DFT results

DFT-LDA predicts that the (010) surface of In2BrI (Amm2) (9.3 Å film) has a conduction band minimum below the vacuum level of 3.9 eV.

PW91 predicts that chalcopyrite AgGaSe₂ (110) (thickness t = 8.6 Å) has a conduction band minimum below the vacuum level of 4.4 eV.

revPBE gives HgZnTe₂ (112̄0) (R3m, rhombohedral) (thickness t = 4.5 Å) (remark: doubtful: it includes the strain energy of another functional's geometry) a surface energy of 0.0 J/m^2.

DFT (PBEsol) predicts that WGeSi (I4mm, tetragonal) has a formation enthalpy of -0.2 eV/atom.

DFT (r2SCAN) predicts that the (11-20) surface of CuCrSe2 (R3m) (3.7 Å film) (remark: doubtful: it includes the strain energy of another functional's geometry) has a surface energy of 0.5 J/m^2.

DFT (PBE) predicts that a nanosheet of Ge₂CrMoTe₆ (remark: doubtful: the cell and its end members may not have kept one structure) has a ΔE_mix vs. isostructural 2D GeCrTe₃ and 2D GeMoTe₃ of -2.958 meV atom⁻¹.

HSE06@PBE predicts that diamond cubic Si (001) (13.7-Å-thick slab passivated with hydrogen) has a conduction band minimum below the vacuum level of 3.6 eV.

DFT (PBEsol) predicts that Fe₂CoAg (110) (Pmmm, orthorhombic) (thickness t = 8.6 Å) has a work function of 4.8 eV.

DFT (PBEsol) predicts that a neutral nitrogen-site vacancy in HfNbCN (P6̄m2, hexagonal) (32 atoms per supercell) has an electronic density of states near the Fermi level (within about 0.4 eV) of 0.262 states/eV per atom.

SevenNet-0 (machine-learned potential) gives the (001) surface of MnCu5 (P2/m) (6.3 Å film) a surface energy of 1.1 J/m^2.

HSE06@PBE predicts that a sheet of GeBrI (P3m1) (1 layer) (remark: doubtful) has a conduction band minimum below the vacuum level of 3.3 eV.

DFT (PBE) gives a neutral interstitial oxygen atom in B1 LaAs (32 atoms per supercell) an electronic density of states near the Fermi level (within about 0.4 eV) of 0.130 states/eV per atom.

DFT (PBEsol) predicts that an indium substitutional on thallium in Pt₅TlSi (P4/mmm, tetragonal) (1 in every 4, with +2.25% equibiaxial strain parallel to (001) in the ordered crystal's frame) has a ΔE_sub of -1.4 eV.

DFT-LDA predicts that a nanosheet of 2H-WSSe (P6₃mc, hexagonal) (layer count 2) has a harmonic mean of the directional hole effective masses of 1.070 mₑ.

DFT (r2SCAN) gives the (10-11) surface of Ga3Ge2 (R-3m) (5.3 Å film) (remark: doubtful: it includes the strain energy of another functional's geometry) a surface energy of 0.2 J/m^2.

vdW-DF-cx predicts that MoNi (101) (P4/mmm, tetragonal) (thickness t = 10.7 Å) (remark: doubtful: it includes the strain energy of another functional's geometry) has a surface energy of 2.9 J/m^2.

DFT (PBEsol) predicts that RhNi₂Al₃ (001) (C2/m, monoclinic) (thickness t = 6.2 Å) has an average nearest-neighbor distance of 2.463 Å, a film thickness (nucleus to nucleus) of 4.292 Å and a shortest interatomic distance of 2.388 Å.

hybrid DFT (HSE06) predicts that Ga₂AlInAs₂Bi₂ (Pm, monoclinic) (remark: doubtful: the step to a band edge, which was taken from another method's bands, may not hold here) has a calculated band gap Eg of 0.0 eV.

DFT-LDA gives FeS (P4/nmm) a mean atomic volume of 15 A^3/atom. Experimentally, it has a volume of 16.98 Å³/atom (diffraction).

PBE+D3(BJ) gives the (100) surface of Bi2O2Se (I4/mmm) (7.7 Å film) (remark: doubtful: it includes the strain energy of another functional's geometry) a surface energy of 0.8 J/m^2.

PBEsol+D3(BJ) predicts that a nanosheet of 1T-SnS₂ (layer count 4) has a conduction band minimum below the vacuum level of 5.3 eV. In experiments on SnS2 (P-3m1), the electron affinity is 4.16 eV (single crystal, 300 K, slight surface contamination, possible band bending, XPS and IPES).

LDA+U gives K2NiF4-type Sr₂MnO₄ a highest spin moment of any atom of 2.919 μB. In experiments on Sr2MnO4 (I4/mmm), the ordered moment is 2.42 μB (K2NiF4 type, for Mn, along c, neutron diffraction).

DFT (PBE) gives a neutral iron-site vacancy in FePd (R3̄m, rhombohedral) (32 atoms per supercell) a mean radial shift ⟨Δr⟩ of the defect's first neighbours (negative if inward) of 0.001 Å and a maximum host-atom displacement of 0.059 Å.

DFT (PBE) gives the (11-20) surface of Cd2SeTe (P3m1) (4.4 Å film) a calculated band gap Eg of 2.2 eV.

PET-OMAD-S+D3(BJ) (machine-learned potential) predicts that a neutral aluminum self-interstitial in Ag₂AlGaTe₄ (I4̄, tetragonal) (32-atom simulation cell, with respect to the elemental phases) has an E_f of 0.8 eV.

AM05+U predicts that ScLaBiFeO₆ (R3, rhombohedral) (remark: not the ground state) has a magnetic moment per atom of 0.5 μ_B/atom.

PET-OMat-S (machine-learned potential) predicts that TiTaGe₂Si₂ (100) (C2, monoclinic) (thickness t = 6.4 Å) has a surface energy of 1.7 J/m^2.

r2SCAN+D3(BJ) gives Br substituting for Te (site 5 of 6) in InGaTe2 (P3m1) (5.56% Br) an a-axis length of 4.177 Å, a c of 26.07 Å, an average distance from the impurity site to the 3 nearest atoms of 2.856 Å and a volumetric strain based on volume per atom of -0.753 %.

DFT-LDA predicts that a neutral nitrogen self-interstitial in MoN (P3m1, trigonal) (36-atom supercell, Mo-rich conditions) (remark: doubtful: it includes the strain energy of another functional's geometry) has an E_f of 3.8 eV.

DFT (PBEsol) predicts that Y2InAlO6 (R3) has a mean atomic volume of 12 A^3/atom.

HSE06@PBE gives ZnS (Cmc2₁, orthorhombic) a calculated band gap Eg of 3.5 eV. Measurements on ZnS (zinc blende, F-43m) find a band gap of 3.7 eV.

revPBE predicts that the (100) surface of LaScTe (P4/nmm) (11.1 Å film) has a work function of 2.9 eV.